DFT results

According to DFT (r2SCAN), InAlO3 [Cm] (on the lattice of GaAlO3) has a calculated VBM–CBM gap of 2.6 eV.
According to DFT (PBEsol), an isolated sheet of PdTa2S6 has a lattice parameter a of 3.233 Å, a unit cell dimension b of 18.01 Å, a mean nearest-neighbour distance of 2.391 Å, a thickness between the outermost atoms of 3.650 Å, a minimum distance from S to its nearest neighbors of 2.327 Å and a d_max from S to its first coordination shell of 2.587 Å.
At the DFT (PBEsol) level, Bi3Sn3Th2 [R-3m, no. 166] (uniaxially strained by +1.5% along [0001]) shows a strain energy of 1.590 meV/atom and an applied uniaxial stress (σ > 0 for tension) of 1.146 GPa.
At the GLLB-SC level, cubic SrF2 [Fm-3m] shows a calculated direct band gap of 12.98 eV.
According to DFT (PBE), ZrSi2 [Cmcm, no. 63] (biaxially strained by +2.4% in the (001) plane) has a density of states within about 0.2 eV of the Fermi energy of 0.274 states/eV per atom, a strain energy of 14.41 meV/atom and an average in-plane stress (tensile positive) of 5.412 GPa.
According to DFT (PBE), SnPdAg2 [Pm, no. 6] (at the lattice parameters of Ag2NiSn) has a mean nearest-neighbour distance of 2.733 Å and an average Pd-site bond length (first coordination sphere) of 2.855 Å.
According to vdW-DF-cx, ordered Na0.75Li0.25S [P-3m1, no. 164] ((0001) biaxial strain, ε∥ = +2.4%, ε⊥ = 0) (remark: doubtful) has a hole conductivity effective mass (directional harmonic mean) of 1.217 m0.
According to SevenNet-0 (machine-learned potential), SnCa6Sr [P4/mmm, no. 123] has a shear modulus (VRH average) of 7.00 GPa, an isotropic Young's modulus in the Voigt–Reuss–Hill (VRH) scheme of 18.75 GPa, a C11 of 24.19 GPa, a C12 of 16.44 GPa, a C13 of 16.44 GPa and a C33 of 29.91 GPa.
According to PET-MAD-S 1.6 (machine-learned potential), SnSi9 [I-4m2] has a heat of formation of 0.1 eV per atom.
At the DFT (r2SCAN) level, M'-YTaO4 [P2/c] (started as Pc) (remark: doubtful: it includes the strain energy of another functional's geometry) shows a heat of formation of -3.6 eV per atom. In the lab, YTaO4 (P2/c) shows a formation enthalpy of -2067 kJ/mol (M' monoclinic, powder, 298 K, oxide melt solution calorimetry with literature oxide enthalpies).
At the PW91 level, ordered PtNiGe0.5Si1.5 [Pm, no. 6] (uniaxially strained by +1.5% along [100]) shows a density of states within about 0.2 eV of the Fermi energy of 0.260 states/eV per atom.
At the DFT-LDA level, Ta2CN [P3m1, no. 156] shows a density of states within about 0.2 eV of the Fermi energy of 0.592 states/eV per atom.
At the CHGNet 0.3.0 (machine-learned potential) level, rocksalt InN shows a cell volume per atom of 13 Å³/atom. In experiments on InN (P63mc), the volume is 15.39 Å³/atom (diffraction).
At the r2SCAN+rVV10 level, AlGa5N6 [R3, no. 146] shows an electron effective mass of 0.21 m0.
At the PBE+D3(BJ) level, AlPd4TiI2 [Imm2, no. 44] (biaxially strained by +1.2% in the (001) plane) shows a lattice parameter a of 3.898 Å, a unit cell dimension b of 4.102 Å, a unit-cell parameter c of 20.16 Å, a ρ_calc of 7.772 g/cm^3, a mean nearest-neighbour distance of 2.643 Å and a minimum distance from Pd to its nearest neighbors of 2.522 Å.
According to DFT (PBEsol), CrO [P42/mmc, no. 131] (biaxially strained by -0.8% in the (001) plane) has a magnetic moment per atom of 0.0 μ_B/atom.